First-principles data

r²SCAN run on Ir3Li (Imm2, #44) finished: formation energy per atom = -0.20 eV atom⁻¹
r²SCAN run on C-type lutetium oxide finished: formation energy per atom = -3.86 eV atom⁻¹ [experimental value: formation enthalpy = -1880 kJ/mol (C-type cubic (bixbyite), 298 K)]
r2SCAN+rVV10 run on ZnCd2Se2S (Imm2, #44) finished: formation energy per atom = -0.77 eV atom⁻¹
r²SCAN run on Zr4HfC4 (P-1, #2) finished: formation energy per atom = -0.97 eV atom⁻¹
r2SCAN+rVV10 run on PtInGe (P4/nmm) finished: formation energy per atom = -0.45 eV atom⁻¹
HSE06 run on CdAg2GeS4 (I-42m, #121) finished: formation energy per atom = -0.44 eV atom⁻¹
HSE06 run on wallisite CuPbTlAs2S5 finished: formation energy per atom = -0.33 eV atom⁻¹
r2SCANh run on orthorhombic bismuth metasilicate (Cmc2_1, #36) finished: formation energy per atom = -1.97 eV atom⁻¹
r2SCAN+rVV10 run on Ba4Sb2O (I4mm, #107) finished: formation energy per atom = -1.81 eV atom⁻¹
r²SCAN run on Be3CdSe4 (R3m, #160) finished: formation energy per atom = -0.80 eV atom⁻¹
r²SCAN run on Cd3Pt2Ho2 (Cmmm, #65) finished: formation energy per atom = -0.82 eV atom⁻¹
r²SCAN run on PrNaO2 (I4_1/amd, #141) finished: formation energy per atom = -2.85 eV atom⁻¹
r2SCAN+rVV10 run on GaY3O6 (Cmc2_1, #36) finished: formation energy per atom = -3.51 eV atom⁻¹
r²SCAN run on Sn4TcTi (I422, #97) finished: formation energy per atom = -0.14 eV atom⁻¹
r²SCAN run on Ni2Hf2Si3 (C2/m, #12) finished: formation energy per atom = -0.64 eV atom⁻¹
r²SCAN run on MoGa2O6 (P4_2/mnm, #136) finished: formation energy per atom = -2.01 eV atom⁻¹
r²SCAN run on GaBe2CuS4 (I-42m, #121) finished: formation energy per atom = -0.94 eV atom⁻¹
r2SCAN+U run on Fe5P4O16 (P-1, #2) finished: formation energy per atom = -2.16 eV atom⁻¹
r²SCAN run on Ga2Fe6B (Fm-3m, #225) finished: formation energy per atom = -0.02 eV atom⁻¹
r2SCAN+rVV10 run on tin disulfide (R-3m, #166) finished: formation energy per atom = -0.52 eV atom⁻¹ [experimental value: SnS2 (P-3m1): formation enthalpy = -153.6 kJ/mol (298 K)]
r²SCAN run on Be2Ni (Fddd, #70) finished: formation energy per atom = -0.33 eV atom⁻¹
r2SCANh run on ZnBaCl4 (Pnna, #52) finished: formation energy per atom = -2.21 eV atom⁻¹
HSE06 run on CdCsP (P6_3/mmc, #194) finished: formation energy per atom = -0.38 eV atom⁻¹
r2SCAN+rVV10 run on NiSrAs2 (Cmcm, #63) finished: formation energy per atom = -0.83 eV atom⁻¹
r²SCAN run on columbite magnesium niobate finished: formation energy per atom = -2.99 eV atom⁻¹ [experimental value: formation enthalpy = -2576 kJ/mol (powder, DSC heat of reaction of MgO with Nb2O5)]
r2SCAN+rVV10 run on zircon-type scandium phosphate (I4_1/amd, #141) finished: formation energy per atom = -3.23 eV atom⁻¹
r2SCAN+rVV10 run on Mg3SeS2 (P-3m1, #164) finished: formation energy per atom = -1.62 eV atom⁻¹
HSE06+D3 run on HgC4F6 (P-1) finished: formation energy per atom = -0.85 eV atom⁻¹
r²SCAN run on RbDyO2 (R-3m) finished: formation energy per atom = -2.98 eV atom⁻¹
r²SCAN run on GaLuBr (P-3m1, #164) finished: formation energy per atom = -1.28 eV atom⁻¹
r²SCAN run on Co12Lu2P7 (P-6, #174) finished: formation energy per atom = -0.73 eV atom⁻¹
HSE06 run on NaKTeO3 (P-3, #147) finished: formation energy per atom = -1.45 eV atom⁻¹